Computed values

DFT (PBE) predicts that NiCu2Se3 in P-6m2, hexagonal (at a pressure of 3 GPa) has a mean atomic volume of 19.2 Å3/atom.

PET-OMat-S (machine-learned potential) predicts that GaIn2N3 in P3m1, trigonal has a mean atomic volume of 14.6 Å3/atom.

DFT (PBEsol) predicts that WC-type NbN has a mean atomic volume of 10.6 Å3/atom. When it is measured, the volume is 10.44 Å³/atom (diffraction).

PET-MAD-S 1.6+D3(BJ) (machine-learned potential) gives MoWS2Se2 in P-3m1, trigonal (-1% strain applied along the [1-100] axis) a mean atomic volume of 19.1 Å3/atom.

CHGNet 0.3.0+D3(BJ) (machine-learned potential) predicts that HfS3 in P21/m (-1% uniaxial strain along [001]) has a mean atomic volume of 19.5 Å3/atom.

r2SCAN meta-GGA predicts that Ru5W4Ti in P4/mmm, tetragonal has a mean atomic volume of 14.7 Å3/atom.

DFT (PBEsol) predicts that FeCoNiAl in P4mm has a mean atomic volume of 11.3 Å3/atom.

DFT-LDA gives orthorhombic SiSe2 (biaxial ε_∥ = +1.5%, (001) plane) (remark: doubtful: it relaxed to a cell whose proportions differ from the given one's by over 8%) a mean atomic volume of 26.6 Å3/atom. Experiment gives unstrained SiSe2 (Ibam) a volume of 28.25 Å³/atom (diffraction).